HgZnSe2 in Pna21 / r2SCAN+rVV10 / band-gap shift per unit pressure: 41.8 meV/GPa / computed band gap volume deformation potential: -2.51 eV / computed dE_g^dir/d ln V: -2.51 eV / bulk modulus (K): 60.0 GPa
Ba4CuInS6 in P21/c / r2SCAN+rVV10 / band-gap shift per unit pressure: -59.8 meV/GPa / computed band gap volume deformation potential: 2.29 eV / computed dE_g^dir/d ln V: 2.29 eV / bulk modulus (K): 38.3 GPa
CaSeO3 (calcium selenite) in P21/c / r2SCAN meta-GGA / band-gap shift per unit pressure: -0.5 meV/GPa / computed band gap volume deformation potential: 0.03 eV / computed dE_g^dir/d ln V: -1.91 eV / bulk modulus (K): 58.6 GPa
Li2TeCl6 in P-31m / r2SCAN+rVV10 / band-gap shift per unit pressure: -111 meV/GPa / computed band gap volume deformation potential: 1.74 eV / computed dE_g^dir/d ln V: 1.74 eV / bulk modulus (K): 15.7 GPa
RhS2O6F2 in P-1 / r2SCAN+rVV10 / band-gap shift per unit pressure: -35.9 meV/GPa / computed band gap volume deformation potential: 0.82 eV / computed dE_g^dir/d ln V: 0.64 eV / d ln M/d ln V: 0.01 / bulk modulus (K): 22.9 GPa
SrCuZnF6 in C2 / r2SCAN meta-GGA / band-gap shift per unit pressure: -34.8 meV/GPa / computed band gap volume deformation potential: 1.90 eV / computed dE_g^dir/d ln V: 1.81 eV / d ln M/d ln V: 0.15 / bulk modulus (K): 54.6 GPa
Ga2BiP in I-42d / r2SCAN+rVV10 / band-gap shift per unit pressure: 123 meV/GPa / computed band gap volume deformation potential: -7.82 eV / computed dE_g^dir/d ln V: -7.82 eV / bulk modulus (K): 63.5 GPa
Eu2W3O12 (europium(III) tungstate) in C2/c / r2SCAN meta-GGA / band-gap shift per unit pressure: 39.1 meV/GPa / computed band gap volume deformation potential: -2.77 eV / computed dE_g^dir/d ln V: -2.87 eV / d ln M/d ln V: 0.11 / bulk modulus (K): 70.9 GPa
SrCa2P2 in P-3m1 / r2SCAN+rVV10 / band-gap shift per unit pressure: -32.4 meV/GPa / computed band gap volume deformation potential: 1.41 eV / computed dE_g^dir/d ln V: 0.24 eV / bulk modulus (K): 43.7 GPa
Ba6Bi2SbAs in P21/c / r2SCAN+rVV10 / band-gap shift per unit pressure: 19.4 meV/GPa / computed band gap volume deformation potential: -0.46 eV / computed dE_g^dir/d ln V: -0.46 eV / bulk modulus (K): 23.9 GPa
LiSrMoF6 in P312 / r2SCAN+U / band-gap shift per unit pressure: 37.0 meV/GPa / computed band gap volume deformation potential: -2.14 eV / computed dE_g^dir/d ln V: -2.33 eV / d ln M/d ln V: 0.02 / bulk modulus (K): 57.7 GPa
KH (potassium hydride) in Fm-3m / r2SCAN meta-GGA / band-gap shift per unit pressure: 8.9 meV/GPa / computed band gap volume deformation potential: -0.13 eV / computed dE_g^dir/d ln V: -0.13 eV / bulk modulus (K): 14.5 GPa; vs lab value: bulk modulus 15.6 GPa (powder, high-pressure X-ray diffraction)
Cs3Mn3V4O16 in P-1 / r2SCAN+U / band-gap shift per unit pressure: -30.4 meV/GPa / computed band gap volume deformation potential: 1.05 eV / computed dE_g^dir/d ln V: 1.04 eV / d ln M/d ln V: 0.07 / bulk modulus (K): 34.4 GPa
MnFe3V2(PO4)6 in P1 / r2SCAN+U / band-gap shift per unit pressure: 4.0 meV/GPa / computed band gap volume deformation potential: -0.61 eV / computed dE_g^dir/d ln V: -0.60 eV / d ln M/d ln V: 0.14 / bulk modulus (K): 151 GPa
SrMo2O2(P2O7)2 in P21/c / r2SCAN+U / band-gap shift per unit pressure: 15.5 meV/GPa / computed band gap volume deformation potential: -1.18 eV / computed dE_g^dir/d ln V: -1.21 eV / d ln M/d ln V: 0.17 / bulk modulus (K): 76.0 GPa
Mg2GaPN4 in Pmn21 / r2SCAN meta-GGA / band-gap shift per unit pressure: 43.5 meV/GPa / computed band gap volume deformation potential: -7.44 eV / computed dE_g^dir/d ln V: -7.44 eV / bulk modulus (K): 171 GPa
GaGeSbSe in P3m1 / r2SCAN+rVV10 / band-gap shift per unit pressure: -186 meV/GPa / computed band gap volume deformation potential: 4.24 eV / computed dE_g^dir/d ln V: 4.01 eV / bulk modulus (K): 22.9 GPa
pyrochroite Mn(OH)2 in P-3m1 / r2SCAN+U+rVV10 / band-gap shift per unit pressure: 43.5 meV/GPa / computed band gap volume deformation potential: -2.34 eV / computed dE_g^dir/d ln V: -2.63 eV / d ln M/d ln V: 0.04 / bulk modulus (K): 53.8 GPa; vs lab value: bulk modulus 37 GPa (CdI2-type layered hydroxide, high-pressure powder XRD)
Ba2Y3Si2O8F5 in Pba2 / r2SCAN meta-GGA / band-gap shift per unit pressure: 52.3 meV/GPa / computed band gap volume deformation potential: -4.97 eV / computed dE_g^dir/d ln V: -5.06 eV / bulk modulus (K): 95.1 GPa
KInTe2 in I4/mcm / r2SCAN+rVV10 / band-gap shift per unit pressure: -38.6 meV/GPa / computed band gap volume deformation potential: 0.82 eV / computed dE_g^dir/d ln V: 0.35 eV / bulk modulus (K): 21.4 GPa
Ag2CdZn3Ga2S8 in P1 / r2SCAN meta-GGA / band-gap shift per unit pressure: 51.0 meV/GPa / computed band gap volume deformation potential: -3.59 eV / computed dE_g^dir/d ln V: -3.59 eV / bulk modulus (K): 70.4 GPa
FeGa2F9 in P-3m1 / r2SCAN+U / band-gap shift per unit pressure: 3.0 meV/GPa / computed band gap volume deformation potential: -0.37 eV / computed dE_g^dir/d ln V: -0.40 eV / d ln M/d ln V: 0.01 / bulk modulus (K): 123 GPa
K2ZrTeO6 in Fm-3m / r2SCAN meta-GGA / band-gap shift per unit pressure: 63.7 meV/GPa / computed band gap volume deformation potential: -10.8 eV / computed dE_g^dir/d ln V: -10.9 eV / bulk modulus (K): 169 GPa
Ba3Sb2 (tribarium diantimonide) in P-3m1 / r2SCAN+rVV10 / band-gap shift per unit pressure: -91.5 meV/GPa / computed band gap volume deformation potential: 2.61 eV / computed dE_g^dir/d ln V: 2.76 eV / bulk modulus (K): 28.5 GPa
K2HgO2 in I4/mmm / r2SCAN meta-GGA / band-gap shift per unit pressure: -59.4 meV/GPa / computed band gap volume deformation potential: 1.88 eV / computed dE_g^dir/d ln V: -1.38 eV / bulk modulus (K): 31.6 GPa
YSeF (yttrium selenide fluoride) in P-6m2 / r2SCAN meta-GGA / band-gap shift per unit pressure: -12.8 meV/GPa / computed band gap volume deformation potential: 1.25 eV / computed dE_g^dir/d ln V: 1.25 eV / bulk modulus (K): 98.2 GPa
MgCd3O4 in Pmmm / r2SCAN meta-GGA / band-gap shift per unit pressure: 13.2 meV/GPa / computed band gap volume deformation potential: -2.00 eV / computed dE_g^dir/d ln V: -2.15 eV / bulk modulus (K): 151 GPa
K2TcI6 (potassium hexaiodotechnetate) in P21/c / r2SCAN+rVV10 / band-gap shift per unit pressure: -84.8 meV/GPa / computed band gap volume deformation potential: 1.22 eV / computed dE_g^dir/d ln V: 1.01 eV / d ln M/d ln V: 0.16 / bulk modulus (K): 14.4 GPa
Sr2ScRuO6 in Fm-3m / r2SCAN meta-GGA / band-gap shift per unit pressure: -11.1 meV/GPa / computed band gap volume deformation potential: 1.86 eV / computed dE_g^dir/d ln V: 1.31 eV / d ln M/d ln V: 0.19 / bulk modulus (K): 168 GPa
Ca3ZnMnO6 in R-3c / r2SCAN+U / band-gap shift per unit pressure: 15.9 meV/GPa / computed band gap volume deformation potential: -2.15 eV / computed dE_g^dir/d ln V: -2.49 eV / d ln M/d ln V: 0.29 / bulk modulus (K): 135 GPa
CaAuScTe3 in P21/m / r2SCAN+rVV10 / band-gap shift per unit pressure: -49.4 meV/GPa / computed band gap volume deformation potential: 2.23 eV / computed dE_g^dir/d ln V: 2.77 eV / bulk modulus (K): 45.2 GPa
rhombohedral lanthanum aluminium oxide in R-3c / r2SCAN meta-GGA / band-gap shift per unit pressure: -6.4 meV/GPa / computed band gap volume deformation potential: 1.29 eV / computed dE_g^dir/d ln V: 1.88 eV / bulk modulus (K): 201 GPa; vs lab value: bulk modulus 190 GPa